Computed values

We ran HSE06 on hexagonal perovskite rubidium nickel chloride and found that its magnitude of the largest Ni magnetic moment within atomic spheres is 1.68 μ_B. As measured, RbNiCl3 (P63/mmc) has an ordered moment of 1.2 μB (for Ni, neutron diffraction). We ran r2SCAN+rVV10 on the potassium lead bismuth chloride KPbBiCl<sub>6</sub> (#163) and found that its ΔE<sub>f</sub> is -1.53 eV atom⁻¹. When C<sub>12</sub>H<sub>8</sub>Cu<sub>2</sub>N<sub>4</sub>S<sub>3</sub> (#13) is calculated with r2SCAN+rVV10, the in-plane electron mass is 5.9 m_e, the m<sub>e</sub>* (DOS) is 6.7 m_e, the conduction-band effective DOS at 300 K is 4.3e+20 cm⁻³, the energy separation to the next conduction band is 0.00 eV, the valence-band hole effective mass is 5.1 m_e and the in-plane effective mass of holes is 3.6 m_e. When Y5HfP6 (C2/m) is calculated with r2SCAN, the plasma frequency ω<sub>p</sub> is 3.41 eV, the Fermi velocity v<sub>F</sub> (rms) is 7.67 ×10⁵ m/s, the ρ<sub>0</sub> × λ is 33.1 ×10⁻¹⁶ Ω m², the min. plasma freq. is 3.31 eV, the highest plasma frequency ω<sub>p</sub> in any direction is 3.56 eV and the resistivity scaling figure of merit ρλ for the best axis is 30.2 ×10⁻¹⁶ Ω m². We ran r2SCAN+rVV10 on the thallium promethium yttrium selenide Tl<sub>3</sub>Pm<sub>2</sub>YSe<sub>6</sub> (#12) and found that its valence-band separation E<sub>v1</sub> − E<sub>v2</sub> is 1.03 eV. We ran r2SCAN on intermetallic Ba<sub>2</sub>Au<sub>6</sub>InGa (#12) and found that its interband ε<sub>2</sub> averaged over 800–2500 nm is 41. When ruthenium-99 Mössbauer spectra of niobium ruthenium silicide Nb<sub>2</sub>RuSi<sub>2</sub> (#12) is calculated with r2SCAN, the δ<sub>IS</sub> (Ru, rel. to Ru metal) is -0.18 mm/s, the Mössbauer quadrupole coupling of ruthenium is 0.29 mm/s, the V<sub>zz</sub> at the Ru nucleus is 3.76 ×10²¹ V/m² and the η of the EFG at Ru is 0.43. We ran r2SCAN on AgAl8 (I4/mmm) and found that its width of the energy range where the principal components of Re ε differ in sign is 0.00 eV and its interband ε<sub>2</sub> averaged over 800–2500 nm is 89. When the cesium potassium iodide Cs<sub>4</sub>KI<sub>5</sub> (#139) is calculated with r2SCAN+rVV10, the minimum potassium–iodine bond distance d<sub>min</sub> is 3.57 angstrom and the minimum cesium–iodine bond distance d<sub>min</sub> is 3.73 angstrom. We ran r2SCAN on the titanium gold carbide Ti<sub>5</sub>Au<sub>2</sub>C<sub>3</sub> (#166) and found that its ε<sub>2</sub> at 0.5 eV excluding the intraband (Drude) term is 46, its ε<sub>2</sub> at 0.75 eV excluding the intraband (Drude) term is 52, its ε<sub>2</sub> at 1 eV excluding the intraband (Drude) term is 60, its ε<sub>2</sub> at 1.25 eV excluding the intraband (Drude) term is 32, its ε<sub>2</sub> at 1.5 eV excluding the intraband (Drude) term is 25 and its ε<sub>2</sub> at 2 eV excluding the intraband (Drude) term is 17. When Sc4RhIr2 (R-3m) is calculated with r2SCAN, the ε<sub>2</sub> at 3 eV excluding the intraband (Drude) term is 10 and the ε<sub>2</sub> at 5 eV excluding the intraband (Drude) term is 12. When Ca6AgIn5 (P2/m) is calculated with r2SCAN, the V/N is 27.8 Å³ per atom. When the silver manganese sulfide AgMn<sub>4</sub>S<sub>8</sub> (#216) is calculated with r2SCAN, the ε<sub>2</sub> at 0.5 eV excluding the intraband (Drude) term is 5.7, the ε<sub>2</sub> at 0.75 eV excluding the intraband (Drude) term is 8.9, the ε<sub>2</sub> at 1 eV excluding the intraband (Drude) term is 14, the ε<sub>2</sub> at 1.25 eV excluding the intraband (Drude) term is 12, the ε<sub>2</sub> at 1.5 eV excluding the intraband (Drude) term is 14 and the ε<sub>2</sub> at 2 eV excluding the intraband (Drude) term is 9.9. When the actinium bismuth telluride Ac<sub>3</sub>Bi<sub>2</sub>Te (#71) is calculated with r2SCAN+rVV10, the CIELAB lightness is 64, the redness (a*) is 1, the CIELAB b* is -3 and the C* is 3. We ran r2SCAN on ZrAsS (#71) and found that its real part ε<sub>1</sub> of the complex permittivity for 633 nm light is 14 and its Im(ε) at 633 nm is 22. We ran r2SCAN on intermetallic Sc<sub>4</sub>MgPdZn<sub>2</sub> (#166) and found that its orbital-resolved DOS at E<sub>F</sub> for Sc 3d (eV⁻¹ per Sc atom) is 0.92, its orbital-resolved DOS at E<sub>F</sub> for Pd 4d (eV⁻¹ per Pd atom) is 0.16 and its orbital-resolved DOS at E<sub>F</sub> for Zn 3d (eV⁻¹ per Zn atom) is 0.014.